DFT results

compound	space group	case	method	remark	result	observed
SnPbSi	P3m1	-	DFT (PBE)	doubtful: it includes the strain energy of another functional's geometry	formation energy per atom 0.28 eV/atom	-
GeGa2Te4	R3m, #160	-	rVV10	-	volume per atom 28.5 Å³ per atom	-
BaHfSe2	R3m, #160	-	MACE-MPA-0 (machine-learned potential)	-	Voigt–Reuss–Hill shear modulus 3.72 GPa; Hill Young's modulus EH 10.88 GPa; elastic constant C11 48.98 GPa; elastic constant C12 47.07 GPa; elastic constant C13 42.37 GPa; elastic constant C33 77.44 GPa	-
CdZn3Se4	P-43m, #215	-	DFT (PBEsol)	-	formation energy per atom -0.63 eV/atom	-
ScCu2	I4/mmm, #139	-	DFT (PBE)	doubtful: it includes the strain energy of another functional's geometry	formation energy per atom -0.26 eV/atom	-
TiCu	R-3m, #166	-	EAM (force field)	doubtful: it relaxed to a cell whose proportions differ from the given one's by over 8%	incompressibility 90 GPa	-
SnGe2Se3	Cm, #8	-0.8% equibiaxial strain in (001)	SevenNet-0 (machine-learned potential)	-	E_strained − E_unstrained 0.389 meV/atom; average in-plane stress (σxx + σyy)/2 (tensile > 0) -0.292 GPa	-
Si2SnGe	P31m, #157	-3% equibiaxial strain in (0001)	GFN1-xTB (tight binding)	-	volume per atom 23.9 Å³ per atom	-
Ti2SnO6	C222, #21	same cell size and shape as SnGe2O6	DFT (PBE)	-	calculated bandgap energy 3.68 eV	-
FeO	Fm-3m	-0.5% biaxial strain in the (001) plane	PW91	-	total magnetic moment per atom 2.00 Bohr magnetons per atom	-
MnFe2Pt	P3m1, #156	-	SevenNet-0 (machine-learned potential)	without LO-TO splitting	ω_max(Γ) 274 cm⁻¹	-
WMo3N2	P-4m2, #115	P-4m2-type order, 33% pairs of dissimilar atoms	DFT-LDA	-	volume per atom 11.7 Å³ per atom	-
GaCu2InO4	C2/m, #12	-	MACE-MPA-0 (machine-learned potential)	-	volume per atom 12.9 Å³ per atom	-
Li2TaNbS6	R3	+1% biaxial strain in the (0001) plane	DFT (PBE)	doubtful	static dielectric constant 77.7	-
HfZrS2Se2	P3m1, #156	+2.4% biaxial strain in (0001), no Poisson relaxation	LDA+SOC	-	reciprocal of the direction-averaged inverse hole effective mass 0.450 mₑ; E_strained − E_unstrained 12.35 meV/atom; average in-plane stress (σxx + σyy)/2 (tensile > 0) 3.526 GPa	-
NbMoS4	P-6m2, #187	+1.5% uniaxial deformation along [11-20]	optB88-vdW	-	mean density of states in a window of roughly ±0.2 eV centred on EF 0.448 states/eV per atom	-
BaAl2TiO6	P4/mmm, #123	-	DFT (PBEsol)	-	ρ_calc 5.452 g/cm3; ⟨dNN⟩ 1.979 Å; unit-cell edge length a 3.719 Å; unit-cell parameter c 7.378 Å; average nearest-neighbor distance at the 12-coordinate Ti site 2.490 Å	-
19H-SiC	P3m1	-1% biaxial strain in the (10-10) plane	PET-OMat-S+D3(BJ) (machine-learned potential)	-	volume per atom 10.1 Å³ per atom	unstrained SiC (P3m1): volume = 10.34 Å³/atom (diffraction)
rock-salt LiCl	Fm-3m, #225	-0.8% uniaxial deformation along [001]	DFT (PBEsol)	-	lowest optical phonon frequency at Γ (imaginary shown as negative) 203.5 cm⁻¹; direction-averaged optical dielectric constant 3.087; long-wavelength index of refraction (isotropic average) 1.757; optical birefringence (extraordinary minus ordinary) -0.003	unstrained LiCl (Fm-3m): electronic permittivity = 2.75; unstrained LiCl (NaCl type, Fm-3m): refractive index = 1.662 (at 589 nm, 291 K)
HfZr2WC4	Cm, #8	+1% uniaxial deformation along [001]	DFT (PBEsol)	-	unit-cell edge length a 10.68 Å; lattice parameter b 3.212 Å; unit-cell parameter c 5.629 Å; ρ_calc 10.36 g/cm3; ⟨dNN⟩ 2.243 Å; distance from carbon to the closest atom in its first coordination shell 2.213 Å	-
Pb2MnZnO4	P4/mmm, #123	-	PET-OMat-S (machine-learned potential)	not the ground state	maximum zone-centre vibrational frequency of the computational cell 680.9 cm⁻¹	-
Re2N3F3	C2, #5	-	PET-MAD-S 1.6 (machine-learned potential)	without LO-TO splitting	ω_max(Γ) 1139 cm⁻¹	-
ZnHgSSe	P3m1, #156	pressure: 1.5 GPa	DFT (r2SCAN)	-	CBM effective mass 0.08 mₑ	-
TiTaN2O	Fmmm, #69	-	DFT (PBEsol)	-	mean density of states in a window of roughly ±0.2 eV centred on EF 0.485 states/eV per atom; spin polarization ratio near the Fermi energy 67.17 %; largest atomic spin magnetic moment 0.586 Bohr magnetons	-